Simulation summary

rev-vdW-DF2 run on sodium mercury fluoride NaHgF₃ (R3c) finished: calculated E_g = 1.6 eV
hybrid DFT (HSE06) run on Ba4Ga2O7 (P21/c) finished: calculated E_g = 5.0 eV
DD-r²SCANH with spin-orbit coupling run on Zn2InPN4 (Pmn21) finished: calculated E_g = 3.3 eV
PBE0 run on BiGaTeO₆ (P312) finished: calculated E_g = 4.4 eV; vs experiment: band gap 3.49 eV (298 K, UV-vis diffuse reflectance)
HSE06+D3 run on GeAs4S7 (P-3m1) finished: calculated E_g = 0.8 eV
evGW0 run on zircon-type HfSiO₄ finished: calculated E_g = 8.6 eV; vs experiment: HfSiO4 (amorphous): band gap 6.0 eV
DFT (r2SCAN) run on barium indium nitride Ba₃InN (C2/m) finished: calculated E_g = 0.0 eV
hybrid DFT (HSE06) run on Cu2Ga2Se3S (C2) finished: calculated E_g = 1.6 eV; vs experiment: CuGaS0.5Se1.5 (alloy, I-42d): optical gap 1.67 eV (absorption)
hybrid DFT (HSE06) run on DyAsO4 (I41/amd) (remark: 4f levels left out) finished: calculated E_g = 6.1 eV
DD-r²SCANH with spin-orbit coupling run on Zn₄Se₃S (R3m) finished: calculated E_g = 2.8 eV
hybrid DFT (HSE06) run on Mg2NbN3 (C2/c) finished: calculated E_g = 2.3 eV
hybrid DFT (HSE06) run on rubidium sodium sulfide RbNaS (P4/nmm) finished: calculated E_g = 3.5 eV